When Mn3VSe4 (Cmm2, No. 35) is calculated with r²SCAN+rVV10, the net moment is 0.00 μB per atom. We ran r2SCAN on CaAg6F12 (P-1) and found that its net moment is 0.00 μB per atom. We ran r2SCAN on Rb2LiHg3F12 (R-3, No. 148) and found that its net moment is 0.17 μB per atom. When CoF3 (P3_121, No. 152) is calculated with r²SCAN+U, the net moment is 0.00 μB per atom. We ran r2SCAN on Ba3NpRe2N8 (P-3m1, No. 164) and found that its net moment is 0.00 μB per atom. As measured, Dy (P63/mmc) has a saturation moment per atom of 10.33 μB (low-temperature saturation magnetization). When hcp Dy (P63/mmc) is calculated with PBE0 (remark: 4f moments left out), the net moment is 0.69 μB per atom. We ran r²SCAN+U on Ag3CuF7 (Cc, No. 9) and found that its net moment is 0.00 μB per atom. We ran r2SCAN on Sc3SiN (Cmcm, No. 63) and found that its net moment is 0.00 μB per atom. We ran r2SCAN on K3Np2O7 (C2, No. 5) and found that its net moment is 0.00 μB per atom. We ran r2SCAN on CaLaAg (I4mm, No. 107) and found that its net moment is 0.00 μB per atom. We ran r2SCAN on Sr8Ag2Si (Cm, No. 8) and found that its net moment is 0.00 μB per atom. We ran r²SCAN+U+rVV10 on C10H16Eu2Mo4N2O22 (P1, No. 1) and found that its net moment is 0.11 μB per atom. We ran r²SCAN+rVV10 on Tl2PaSnSe4 (P2/m, No. 10) and found that its net moment is 0.00 μB per atom. We ran r²SCAN+U+rVV10 on RbFe2AuBr8 (P-1, No. 2) and found that its net moment is 0.00 μB per atom. We ran r²SCAN+U+rVV10 on NiAuI4 (C2/m) and found that its net moment is 0.00 μB per atom. When K6Co3Cl14 (P1) is calculated with r²SCAN+U+rVV10, the net moment is 0.22 μB per atom. When FrMn2F6 (Imma, No. 74) is calculated with r²SCAN+U, the net moment is 1.00 μB per atom. We ran r2SCAN on SrCa8Mg2 (C2/m, No. 12) and found that its net moment is 0.00 μB per atom. We ran r²SCAN+rVV10 on TlPuBr6 (R-3) and found that its net moment is 0.00 μB per atom. We ran r²SCAN+U+rVV10 on CsCoPuCl6 (P2_1, No. 4) and found that its net moment is 0.22 μB per atom. When ZnFe(O2)F5 (Imma, No. 74) is calculated with r²SCAN+U, the net moment is 0.22 μB per atom. When Ba6RhAu2In (R3, No. 146) is calculated with r2SCAN, the net moment is 0.02 μB per atom.